We ran PET-OMAD-S (machine-learned potential) on chalcopyrite CdSiAs2 (I-42d) and found that its cell volume per atom is 23.7 Å³ per atom.

We ran r2SCAN+rVV10 on tetragonal Fe2WCSn (P4/mmm) ((001)-plane biaxial strain: +1%) and found that its magnetic moment is 0.80 μ_B/atom.

We ran AM05 on cubic Cs2PF6 (Fm-3m) (remark: doubtful: a missing or small moment may come from starting with too little spin, or none) and found that its calculated bandgap is 0.00 eV.

We ran r2SCAN on Ta2GaC MAX phase (16 GPa) and found that its N(E) within ~0.2 eV of EF is 0.314 states/eV per atom.

We ran r2SCAN on a 2D sheet of USbAsO6 (+1% in-plane biaxial strain) and found that its strain energy per atom is 1.150 meV atom⁻¹ and its average in-plane stress (tensile positive) is 0.645 N/m.

When cubic TbPtSb (F-43m) is calculated with BEEF-vdW, the formation energy is -1.11 eV/atom.

When Zr2Rh2GaAl (P-6m2) is calculated with optPBE-vdW, the formation energy is -0.77 eV/atom.

We ran optB86b-vdW on orthorhombic VFeIrNi (Pmmm) ((001)-plane biaxial strain: +1%) (remark: doubtful) and found that its magnetic moment is 0.40 μ_B/atom.

We ran SOGGA on rhombohedral NbRuCoAl9 (R3) and found that its magnetic moment is 0.12 μ_B/atom.

When monoclinic C14H8Se2 (P21/c) ((100)-plane biaxial strain: +1%) is calculated with r2SCAN+D3(BJ), the maximum first-shell bond length around selenium is 1.886 Å.

We ran DD-r2SCANH on triclinic C22H24O4 (P-1) and found that its calculated bandgap is 5.16 eV.

When monoclinic GdC2 (C2/m) is calculated with PBEsol (remark: without LO-TO splitting), the ω_max(Γ) is 1733 cm-1.

When rhombohedral CdZn5S6 (R3) (+3% strain applied along the [11-20] axis) is calculated with PET-OMat-S+D3(BJ) (machine-learned potential), the strain energy per atom is 4.609 meV atom⁻¹ and the applied uniaxial stress (σ > 0 for tension) is 2.433 GPa.

When monoclinic Y4SnSbS2 (P2/m) is calculated with r2SCAN, the B0 is 70 GPa.

We ran r2SCAN on LuTe (P63/mmc) and found that its cell volume per atom is 27.4 Å³ per atom. When LuTe (Fm-3m) is measured, the volume is 26.48 Å³/atom (diffraction).

When rhombohedral BaAl2ZrO6 (R-3) is calculated with PBEsol, the elastic modulus C33 is 184.2 GPa, the elastic modulus C44 is 25.74 GPa, the median energy of optical transitions is 9.601 eV, the ν_VRH is 0.294, the longitudinal wave speed cL in a polycrystal is 6.488 km s⁻¹ and the aggregate shear-wave velocity VS is 3.507 km s⁻¹.

We ran Hartree-Fock on monoclinic In2AlPAs2 (Pm) (-1% strain applied along the [001] axis) and found that its calculated direct gap Eg,dir is 6.984 eV.

We ran PBEsol on tetragonal Pt2NiZn (I4/mmm) (nonmagnetic calculation) and found that its total energy relative to the FM-initialised calculation is 36.70 meV per Ni atom.

We ran HISS on c-Hf3N4 (+2.4% strain applied along the [111] axis) and found that its cell volume per atom is 10.8 Å³ per atom. Experiment gives unstrained Hf3N4 (I-43d) a volume of 10.75 Å³/atom (diffraction).

When monoclinic Zr4Pt4SnGeSi2 (Pm) (+1.2% strain applied along the [001] axis) is calculated with r2SCAN, the hole conductivity effective mass (directional harmonic mean) is 0.440 m0, the strain energy per atom is 1.647 meV atom⁻¹ and the applied uniaxial stress (σ > 0 for tension) is 2.212 GPa.

We ran r2SCAN on tetragonal CuPN2 (I-42d) ((001)-plane biaxial strain: +1.2%) and found that its onset of the high-absorption region (α ≥ 10/μm) is 3.487 eV, its 589 nm reflectivity is 19.01 %, its index of refraction n for 589 nm light is 2.546, its Im(ñ) at 589 nm is 0.000, its index of refraction n for 193 nm light is 2.159 and its Im(ñ) at 193 nm is 0.917.

We ran Stillinger-Weber (force field) on monoclinic Cd2HgZnS4 (Pm) (ordered Pm structure with 62% unlike-atom pairs) and found that its cell volume per atom is 23.6 Å³ per atom.

We ran MACE-MPA-0 (machine-learned potential) on trigonal Ge6SSeTe4 (P-3m1) and found that its modulus of rigidity (Hill average) is 31.94 GPa, its modulus of elasticity (Hill average) is 79.90 GPa, its elastic modulus C11 is 94.59 GPa, its elastic modulus C12 is 27.47 GPa, its elastic modulus C13 is 40.87 GPa and its elastic modulus C33 is 73.92 GPa.

We ran HSE06 on tetragonal Zr3B2 (P4/mbm) and found that its min. optical phonon freq. at Γ (imag. as negative) is 67.57 cm-1.